First-principles data

When a two-dimensional crystal of In$_2$Ga$_2$SSe$_3$ (Cm) (1L nanosheet) is calculated with PBE+rVV10L, the computed band gap is 1.7 eV. When Fe$_2$Pt$_2$NiPd (P1) is calculated with PBEsol, the computed band gap is 0.0 eV. When bismuth oxyselenide (I4/mmm) is calculated with PBEsol+D3, the computed band gap is 0.4 eV. When a two-dimensional crystal of cadmium(II) chloride (R$\bar{3}$m) (2L) is calculated with PBE0@PBE, the computed band gap is 5.8 eV. In experiments on bulk CdCl2 (R-3m), the band gap is 6.4 eV (single crystal, near-normal-incidence reflectance).